Calculated properties

[PBEsol+DMFT] CrPt6Sb (space group P4/mmm): calculated electronic band gap = 0.00 eV
[r²SCAN] Ga4PtIrSr2 (space group Amm2), -0.75% (001) biaxial strain: calculated electronic band gap = 0.00 eV
[HSE06] PtHfSi (space group P-62m): calculated electronic band gap = 0.00 eV
[LDA] CuIrO4 (space group I4_1md): calculated electronic band gap = 0.00 eV
[DSH] SeS (space group P1), +1% biaxial strain in the (001) plane: calculated electronic band gap = 3.19 eV
[LDA (VWN)] HfO2 (hafnium oxide) (space group Fm-3m), in the NpO2 lattice: calculated electronic band gap = 3.21 eV; vs experiment: unstrained HfO2 (phase not stated): band gap 5.65 eV (300 K)
[HSE06] Zn2Mg3S2Te3 (space group Imm2): calculated electronic band gap = 2.43 eV
[GW (G0W0 from r2SCAN)] C10F8N2 (space group P2_1/c): calculated electronic band gap = 5.70 eV
[HSE06] Si5CSn4 (space group R3m), 3 GPa: calculated electronic band gap = 0.00 eV
[PBEsol] AlGaIn6N8 (space group P3m1), +2.4% (0001) biaxial strain: calculated electronic band gap = 0.24 eV
[HSE06@PBE] GaIn3P4 (space group Amm2), (001) biaxial strain, ε∥ = +2.25%, ε⊥ = 0: calculated electronic band gap = 0.99 eV; vs experiment: In0.75Ga0.25P (P63mc): band gap 1.6 eV (nanostructure, 10 K, photoluminescence assigned to band-to-band emission)
[r²SCAN] Mg2Pt2ZnIn (space group P-4m2), at 4 GPa: calculated electronic band gap = 0.00 eV
[HSE06] BiLi2RbCs3As (space group P3m1) (remark: doubtful: it relaxed to a cell whose proportions differ from the given one's by over 8%): calculated electronic band gap = 0.19 eV
[HSE06] Pb4SnS2Te3 (space group I4mm), +0.8% (001) biaxial strain: calculated electronic band gap = 0.39 eV
[HSE06] Mn2TiSe6 (space group P-3m1), 1 GPa: calculated electronic band gap = 0.00 eV
[evGW0@r2SCAN] ZnCa3O4 (space group Amm2): calculated electronic band gap = 4.27 eV
[DD-PBE0] C2F3N (space group P2_1/c), 1.5 GPa: calculated electronic band gap = 11.91 eV
[SCAN+rVV10] Ba2NiP2 (space group I4/mmm): calculated electronic band gap = 0.00 eV
[HSE03] Zn4ScAlO7 (space group P63/mmc): calculated electronic band gap = 3.40 eV
[N12-SX] WSSe (space group P3m1), +1.5% biaxial strain in the (0001) plane, other dimensions held: calculated electronic band gap = 0.77 eV; vs experiment: WSSe (R3m): optical gap 1.84 eV (film, 1 layer, photoluminescence band centre)
[GFN1-xTB (tight binding)] SnSi8C (space group R3m): calculated electronic band gap = 0.00 eV
[LDA] cubic copper nitride, +1.6% (110) biaxial strain: calculated electronic band gap = 0.00 eV; vs experiment: unstrained Cu3N (anti-ReO3, Pm-3m): optical gap 1.92 eV (UV-vis absorption)
[HSE06] Pt2Si (space group I4/mmm), -2% uniaxial strain along [110]: calculated electronic band gap = 0.00 eV
[PBEsol] InGa5N3As3 (space group Pmm2): calculated electronic band gap = 0.00 eV